Computed values

## Ag2Rh2Pt5 (Imm2)
LDA (VWN) results
calculated bandgap energy: 0.0 eV

## (110)-oriented L21 TiMn2Al surface, 4.2 Å slab
DFT-LDA results
remark: doubtful
calculated bandgap energy: 0.0 eV

## BeZn4S5 (R3m), (11-20) surface, 3.7 Å film
GAM results
calculated bandgap energy: 3.4 eV

## YbFe2Ge2 (I4/mmm), (100) surface, 7.7 Å film
HSE06 hybrid DFT results
calculated bandgap energy: 0.0 eV
expt.: bulk YbFe2Ge2 (I4/mmm): band gap = 0 eV (a metal, no gap)

## TiZnBi (I4/mmm), (100) surface, 12.5 Å film
DFT-LDA results
calculated bandgap energy: 0.0 eV

## BaZrIr (P4/nmm)
r2SCAN meta-GGA results
calculated bandgap energy: 0.0 eV

## ferrous fluoride (C2/m)
WC results
remark: not the ground state
calculated bandgap energy: 0.0 eV

## (010)-oriented Ag2Al surface (P21/m), 6.0 Å slab
DFT-LDA results
calculated bandgap energy: 0.0 eV

## ordered MgS0.2Te0.8 (I-4m2)
optB86b-vdW results
calculated bandgap energy: 2.2 eV

## ZrTi2Sn2S10 (C2/m), sheet, 1 layer
HSE06+D3(BJ) results
calculated bandgap energy: 1.4 eV

## TiMo8 (C2/m)
HSE06 hybrid DFT results
calculated bandgap energy: 0.0 eV

## (11-20)-oriented Cd4ZnSSe4 surface (R3m), 6.3 Å slab
DFT (PBEsol) results
calculated bandgap energy: 1.6 eV

## (100)-oriented Mg2ZnO3 surface (Cmc21), 14.7 Å slab
DFT (PBEsol) results
calculated bandgap energy: 2.5 eV

## TiAlIr2Co8 (P-4m2)
WC results
calculated bandgap energy: 0.0 eV

## W2Fe3P (P63/mmc)
HSE06 hybrid DFT results
calculated bandgap energy: 0.0 eV

## Ru2Rh2NiAl5 (P4mm)
r2SCAN meta-GGA results
calculated bandgap energy: 0.0 eV

## BaGa4 (I4/mmm), (100) surface, 11.3 Å film
r2SCAN+SOC results
calculated bandgap energy: 0.0 eV

## ordered Sc0.75Ga0.25N (C2/m)
r2SCAN+rVV10+SOC results
calculated bandgap energy: 0.9 eV

## (10-10)-oriented ZrTaAlC surface (P63mc), 13.7 Å slab
HSE06 hybrid DFT results
calculated bandgap energy: 0.0 eV

## chalcopyrite zinc silicon arsenide
DFT-LDA results
calculated bandgap energy: 1.0 eV
expt.: band gap = 1.7 eV (chalcopyrite, 298 K)

## Hf2SiAsTe2 (P-4m2), sheet, 1 layer
HSE06+D3(BJ) results
calculated bandgap energy: 0.0 eV

## alpha-osmium tetraphosphide (P21/c)
HISS results
calculated bandgap energy: 1.6 eV
expt.: band gap = 0.4 eV (r, CdP4 type, powder, 300 to 500 K, thermal gap, twice the resistivity activation energy, resistivity vs temperature)

## Y4SnC2Bi (P-6m2)
HSE06 hybrid DFT results
calculated bandgap energy: 0.0 eV

## (001)-oriented HfTiN surface (C2/m), 4.8 Å slab
HSE06 hybrid DFT results
calculated bandgap energy: 0.0 eV

## Y2Sc4Al3InN10 (C2/m)
DFT-LDA results
calculated bandgap energy: 0.9 eV

## MnNi2Zn (I4/mmm)
HSE06 hybrid DFT results
calculated bandgap energy: 0.0 eV

## (110)-oriented NaAuC2 surface (P4/mmm), 13.1 Å slab
HSEsol results
calculated bandgap energy: 2.3 eV

## MgLa2Y (C2/m), (100) surface, 5.2 Å film
HISS results
calculated bandgap energy: 0.0 eV

## (100)-oriented Ru3RhAl4 surface (I4/mmm), 8.4 Å slab
HSE06 hybrid DFT results
calculated bandgap energy: 0.0 eV

## massicot (lead monoxide)
rev-vdW-DF2 results
calculated bandgap energy: 2.0 eV
expt.: band gap = 2.5 eV (orthorhombic beta)

## (110)-oriented Heusler TbPd2Sn surface, 4.7 Å slab
HSE06 hybrid DFT results
calculated bandgap energy: 0.0 eV

## Sn5Se5S (C2/m)
DFT-LDA results
calculated bandgap energy: 0.0 eV